First-principles data

Q: What does r2SCAN give for the Ga10Sn13Sr4 (111) surface (I-43m, #217)?
A: The specific surface energy is 0.58 J m⁻².

Q: What does HSE06 give for F2Na (I4/mmm, #139)?
A: The calculated minimum direct band gap is 3.53 eV.

Task: estimate the Meep, on r2SCAN with the gap of HSE06 result for Ba3FGaHN3 (P-1, #2).
Answer: wire grid polarizer contrast ratio at 193 nm 39.2 dB and wire grid polarizer transmission (193 nm) 28 %

Q: What does vdW-DF-cx give for TiNb2S9 (P21/m)?
A: The net magnetic moment μ is 0.00 μB per atom.

Task: estimate the PBEsol result for the BNi4Y (10-11) surface (P6/mmm, #191) (no spin).
Answer: work function Φ 3.86 eV

Task: estimate the r2SCAN result for the Al4Ge3Os8Si6 (21-1) surface (C2/c, #15).
Answer: work function Φ 4.73 eV

Q: What does HSE06 give for Se2Si (I-4, #82)?
A: The volume is 45.9 Å3/atom.
In the lab, Se2Si (Ibam) shows a volume of 28.28 Å³/atom (diffraction).

Q: What does Meep, on r2SCAN give for GeNbSi5W2 (I4mm, #107)?
A: The wire grid polarizer contrast ratio at 365 nm is 62.5 dB and the wire grid polarizer transmission (365 nm) is 57 %.

Q: What does r2SCAN, at 300 K with vibrations give for Al2CdS4 (Pc, #7)?
A: The mean atomic volume at T = 300 K (r²SCAN, lattice vibrations included) is 22.99 Å3/atom.
When Al2CdS4 (I-4) is measured, the volume is 22.82 Å³/atom (diffraction).

Q: What does r2SCAN give for AlF6Ga (Imma, #74)?
A: The shear modulus G is 53 GPa and the Young's modulus is 129 GPa.

Task: estimate the HSE06 result for AsN2Na (I-42d, #122).
Answer: calculated minimum direct band gap 4.64 eV

Q: What does r2SCAN give for BaH6RuSr (F-43m, #216)?
A: The formation energy from the elements is -0.67 eV/atom.